Simulation summary

- Ge2ZrTiO8 (space group #3): MACE-MPA-0 (machine-learned potential) volume 12.1 Å³/atom
- WO3 (space group Cmcm): PBEsol volume 13.9 Å³/atom; vs experimental value: WO3 (P21/c): volume = 13.24 Å³/atom (diffraction)
- In2Sc2GaAlN6 (space group #8): PBE volume 13.9 Å³/atom
- In2AlN3 (space group #36): PET-OMat-S (machine-learned potential) volume 14.0 Å³/atom
- ZrSn2GeO8 (space group I-4): MACE-MPA-0 (machine-learned potential) volume 11.3 Å³/atom
- Mg2Sn2SiGeO10 (space group #8): PBE volume 11.9 Å³/atom
- SnSiGe2 (space group P-4m2): PBE volume 25.7 Å³/atom
- MgScGaO4 (space group #160): SevenNet-l3i5 (machine-learned potential) volume 11.6 Å³/atom
- W3MoSi8 (space group #65): PBE volume 13.7 Å³/atom
- TiNbCu2 (space group P2/m): PBEsol volume 14.0 Å³/atom
- HfGeTiSiO8 (space group #119): SevenNet-l3i5 (machine-learned potential) volume 11.1 Å³/atom
- CoCuSi2 (space group #26): SevenNet-0 (machine-learned potential) (remark: doubtful: it relaxed to a cell whose proportions differ from the given one's by over 8%) volume 12.6 Å³/atom